DFT results

In the lab, Cs2NaTbCl6 (Fm-3m) shows an optical gap of 5.08 eV (nanostructure, UV-vis absorption). According to HSE, double perovskite Cs2NaTbCl6 has a calculated band gap of 6.24 eV.

Measurements on unstrained ZnS (4H, P63mc) find a band gap of 3.85 eV. According to GW (G0W0 from r²SCAN), 4H-zinc sulfide in No. 186 (+1% isotropic strain within the (11-20) plane) has a calculated band gap of 3.41 eV.

At the HSEsol level, HfCo4Ge3 in No. 139 (remark: doubtful: it relaxed to a cell whose proportions differ from the given one's by over 8%) shows a calculated band gap of 0.00 eV.

According to r²SCAN-L, In4Ga2N3As3 in No. 156 has a calculated band gap of 0.00 eV.

In experiments on unstrained AuIn2 (Fm-3m), the band gap is 0 eV (a metal, no gap). At the HISS level, blue gold (AuIn2) (under +1.8% shear between [001] and [110]) shows a calculated band gap of 0.00 eV.

At the r²SCAN level, CaSO in No. 44 shows a calculated band gap of 1.68 eV.

At the HSE level, W2Nb2CN in No. 156 shows a calculated band gap of 0.00 eV.

At the HSE12 level, GaAl2As3 in P3m1 shows a calculated band gap of 2.20 eV.

At the r²SCAN+D3(BJ) level, ScGa2Sb3As6 in No. 156 shows a calculated band gap of 0.00 eV.

At the HSE level, FeSbO4 in I41md (spins ferromagnetic) shows a calculated band gap of 1.98 eV.

At the r²SCAN level, PbTi3O7 in P21/m (+3% uniaxial strain along [010], other dimensions held) shows a calculated band gap of 2.43 eV.

According to HSE, CrSO6 in No. 123 has a calculated band gap of 0.00 eV.

At the GLLB-SC level, Bi4STe5 in Cm (+2.25% shear strain between [010] and [001]) shows a calculated band gap of 0.97 eV.

According to MS2, NbWGaC in No. 6 has a calculated band gap of 0.00 eV.

According to r²SCAN, BaMn2PSb in No. 107 has a calculated band gap of 0.00 eV.

At the r²SCAN level, Ti3Ag2Al in No. 123 shows a calculated band gap of 0.00 eV.